DFT results

Crystal & Space group & System & Functional & Remark & Result & observed \\
\hline
Zr$_{3}$Ga & Pm-3n, #223 & - & MACE-MPA-0 (machine-learned potential) & - & volume 20.3 Å³ per atom & - \\
YCoAl$_{5}$ & P4/mmm, #123 & with the lattice vectors of ScCoAl$_{5}$ & HSE & - & computed bandgap 0.00 eV & - \\
Pb$_{2}$CdSSe$_{2}$ & Imm2, #44 & - & DFT-LDA & without LO-TO splitting & highest Γ-point phonon frequency 193 1/cm & - \\
K2Cd2SPo2 & C2/m & - & r²SCAN & - & electron effective mass m* 0.15 m0 & - \\
W$_{2}$GaC & P6$_{3}$/mmc, #194 & - & MS1 & - & enthalpy of formation 0.16 eV/atom & - \\
hexagonal WC & P-6m2, #187 & +1.5% isotropic strain within the (11-20) plane & PET-MAD-S 1.6 (machine-learned potential) & - & lowest zone-center optical phonon frequency (negative if imaginary) 546.5 1/cm & - \\
Cu$_{3}$Ir$_{4}$Ge$_{2}$ & P-3m1, #164 & - & r²SCAN & without LO-TO splitting & highest Γ-point phonon frequency 250 1/cm & - \\
CsGeP & P3m1, #156 & - & M06-2X & - & computed minimum direct band gap 2.756 eV & - \\
Tl2HSBr & P21/m & +2% uniaxial strain along [100] & revTPSS & - & computed minimum direct band gap 1.938 eV & - \\
Ba4O3 & P-43m & +3.6% biaxial strain in the (111) plane, other dimensions held & r2SCAN+D3(BJ) & - & elastic strain energy 18.99 meV/atom; mean in-plane stress (negative in compression) 2.515 GPa & - \\
SrIn$_{5}$ & P6/mmm, #191 & +3.38% [11-20]/[0001] shear strain & TPSS & - & electronic DOS in a window of about ±0.2 eV centered on the Fermi energy 0.492 states/eV per atom & - \\
AlNb2Mo3 & P2/m & - & GGA-PBEsol & - & a-axis length 4.383 Å; cell length b 3.269 Å; cell length c 7.003 Å; mass density 8.720 g/cm3; ⟨d$_{NN}$⟩ 2.715 Å; average distance from Mo to its 8 nearest neighbors 2.745 Å & - \\
rock-salt InN & Fm-3m & +1.5% uniaxial strain along [110] & MS-B86bl & - & electronic DOS in a window of about ±0.2 eV centered on the Fermi energy 0.043 states/eV per atom; elastic strain energy 1.920 meV/atom; uniaxial stress σ (positive in tension) 3.758 GPa & - \\
Ca$_{3}$Tl$_{3}$SeS$_{2}$Cl$_{3}$ & Cm, #8 & ε_[100] = -2%, uniaxial & rVV10 & - & volume 28.4 Å³ per atom & - \\
GaN & P4$_{2}$/mnm, #136 & - & GGA-PBEsol & - & volume 11.9 Å³ per atom & GaN (P63mc): volume 11.52 Å³/atom (diffraction) \\
Zr$_{2}$Mg & I4/mmm, #139 & - & HSE & without LO-TO splitting & highest Γ-point phonon frequency 218 1/cm & - \\
Be$_{2}$Zr & P6/mmm, #191 & - & HSE & - & volume 13.5 Å³ per atom & - \\
hexagonal BaBr$_{2}$ & - & - & TASK & - & computed bandgap 5.89 eV & - \\
HfGeS4 & I41/a & - & GGA-PBEsol & - & volume 18.9 Å³ per atom & - \\
Sc2RuIn & P4/mmm & at 1 GPa & DFT-LDA & doubtful; without LO-TO splitting & highest Γ-point phonon frequency 301 1/cm & - \\
B$_{6}$P$_{2}$AsSb$_{3}$ & P3m1, #156 & -0.8% isotropic strain within the (10-10) plane & DFT-LDA & - & volume 14.6 Å³ per atom & - \\
SnGeSi & P-3m1, #164 & +3% isotropic strain within the (0001) plane & r²SCAN & - & a-axis length 4.285 Å; cell length c 10.14 Å; mass density 4.521 g/cm3; ⟨d$_{NN}$⟩ 2.482 Å; distance from silicon to the closest atom in its first coordination shell 2.404 Å; longest Si–neighbour distance in the first coordination sphere 2.562 Å & - \\
BaSrAsI & R3m, #160 & - & GGA-PBEsol & - & volume 37.5 Å³ per atom & - \\
BeSe & P42/mnm & -2% uniaxial strain along [001] & PET-MAD-S 1.6 (machine-learned potential) & - & elastic strain energy 3.111 meV/atom; uniaxial stress σ (positive in tension) -2.865 GPa & - \\
Ba$_{2}$AgCuBi$_{2}$ & P-6m2, #187 & - & HSE & - & bulk elastic modulus 38 GPa & - \\
Y$_{4}$P$_{3}$Sb & Cmmm, #65 & with the lattice vectors of Y$_{4}$As$_{3}$Sb & GGA-PBEsol & without LO-TO splitting & highest Γ-point phonon frequency 274 1/cm & - \\
HfZrTa2Si2 & I4mm & - & r2SCAN+SOC & - & electronic DOS in a window of about ±0.2 eV centered on the Fermi energy 0.421 states/eV per atom & - \\
Sr2SnI6 & C2/m & +1.5% biaxial strain in the (001) plane & r2SCAN+D3(BJ) & - & volume 45.3 Å³ per atom & - \\
Ca$_{3}$GeN$_{3}$ & R-3, #148 & - & GGA-PBEsol & without LO-TO splitting & highest Γ-point phonon frequency 639 1/cm & - \\
Hf$_{3}$Sn$_{2}$S$_{5}$Se$_{5}$ & P3m1, #156 & - & SOGGA & doubtful: the gap is so narrow that the bands may be inverted & electron effective mass m* 0.40 m0 & - \\
Mg2NbZn3 & P4/mmm & - & GGA-PBEsol & - & computed bandgap 0.00 eV & - \\
BaSn$_{2}$O$_{3}$ & C2/c, #15 & - & MACE-MPA-0 (machine-learned potential) & - & enthalpy of formation -1.94 eV/atom & - \\